DFT results

Mg-Rh-Au compound Mg4Rh3Au (Im-3m) / GGA-PBEsol / mean atomic volume 15.1 Å^3/atom
Ba2N (R-3m) / SevenNet-l3i5 (machine-learned potential) / mean atomic volume 36.1 Å^3/atom; vs measured: volume = 35.03 Å³/atom (293 K, diffraction)
Sc-Cu-Au compound Sc4CuAu3 (Im-3m) / GGA-PBEsol / mean atomic volume 18.3 Å^3/atom
Ge3Si (P3m1), -4.5% biaxial strain in the (0001) plane / PBE+D3(BJ) / mean atomic volume 20.5 Å^3/atom